Simulation summary

TASK predicts that BI₃ (space group P6₃/m) (under an applied pressure of 4 GPa) has a calculated band gap of 3.12 eV. HSE06+D3(BJ) predicts that CF₂O₃S₂ (space group P3₁21) has a calculated band gap of 4.12 eV. r2SCAN+rVV10 predicts that GeSb4S7 (space group P-3m1) (+0.75% biaxial strain in the (0001) plane) has a calculated band gap of 0.52 eV. DFT-PBEsol predicts that In₂Ge₂S₇ (space group Fd-3m) has a calculated band gap of 0.00 eV. optB86b-vdW gives C₁₀H₁₂Br₂CuN₄O₂ (space group P-1) (under an applied pressure of 4 GPa) a calculated band gap of 0.00 eV. r2SCAN-L predicts that ZnPdY₂ (space group P4/mmm) has a calculated band gap of 0.00 eV. TASK gives Zr₃TiS₄Se₄ (space group P3m1) (under uniaxial strain of +1% in the [1-100] direction) a calculated band gap of 0.83 eV. hybrid DFT (HSE06) gives B₅PAs₃Sb (space group R3m) a calculated band gap of 1.11 eV. evGW@r2SCAN gives AlHg₂CuTe₄ (space group Pmn2₁) (under uniaxial strain of -1% in the [100] direction) a calculated band gap of 0.62 eV. hybrid DFT (HSE06) predicts that IrCoRhAl4 (space group Amm2) has a calculated band gap of 0.00 eV. hybrid DFT (HSE06) predicts that Sn₂HfSiO₈ (space group Pmmn) has a calculated band gap of 3.82 eV. hybrid DFT (HSE06) predicts that Ga2Al2AsSb3 (space group C2) has a calculated band gap of 1.30 eV. hybrid DFT (HSE06) predicts that HgCdS₂ (space group Pmc2₁) has a calculated band gap of 1.27 eV. HISS predicts that URh2Si2 (space group I4/mmm) has a calculated band gap of 0.00 eV. QSGW predicts that Ga₂Ru (space group Fddd) (-0.5% biaxial strain parallel to (001)) has a calculated band gap of 0.54 eV. Experimentally, unstrained Ga2Ru (Fddd) has a band gap of 0.42 eV (thermal gap). hybrid DFT (HSE06) gives In₂Zn (space group Fm-3m) a calculated band gap of 0.00 eV. optPBE-vdW predicts that FeCr₃Ta₂ (space group R-3m) has a calculated band gap of 0.00 eV. DFT (r2SCAN) predicts that WCrPb₂O₆ (space group Fm-3m) (under uniaxial strain of -0.8% in the [110] direction) has a calculated band gap of 0.00 eV. hybrid DFT (HSE06) gives Ga5N2PSb2 (space group R3m) (on the lattice of Ga5N2PAs2) a calculated band gap of 0.00 eV. hybrid DFT (HSE06) gives PdCoSi₄ (space group R-3m) (at the lattice parameters of RuPdSi₄) a calculated band gap of 0.00 eV. optB86b-vdW predicts that Al₃Ir₃Si (space group R-3m) has a calculated band gap of 0.00 eV. CAM-B3LYP gives TeAsI (space group P21/m) (+1.2% biaxial strain in the (100) plane) a calculated band gap of 3.46 eV. DFT (r2SCAN) gives Rh₂MnYLa (space group Pmmn) a calculated band gap of 0.00 eV. DFT (LDA) predicts that In₂Y₂Ge₂N (space group I4/mmm) has a calculated band gap of 0.00 eV. HISS gives AgCo₃TaTi (space group R3m) (at the lattice parameters of TiTaCo₃Cu) a calculated band gap of 0.00 eV. DFT (r2SCAN) gives C₁₄H₁₈Ag₂Cl₄N₂ (space group C2/m) a calculated band gap of 0.58 eV. GAM gives PbMgP₂ (space group I-42d) (under uniaxial strain of +1.6% in the [001] direction) a calculated band gap of 0.63 eV. hybrid DFT (HSE06) gives In2PBi (space group I-42d) a calculated band gap of 0.00 eV. hybrid DFT (HSE06) gives AgVO3 (space group R-3) a calculated band gap of 2.86 eV. DFT (LDA) gives Pb₃Y₄Si₅ (space group C2) a calculated band gap of 0.00 eV. optB88-vdW gives Ta3NbW2Co2 (space group Pmm2) a calculated band gap of 0.00 eV. PBEsol+DMFT predicts that CoCl2 (space group P-3m1) has a calculated band gap of 4.54 eV. Experimentally, CoCl2 (R-3m) has an optical gap of 3.35 eV (single crystal, charge-transfer absorption edge).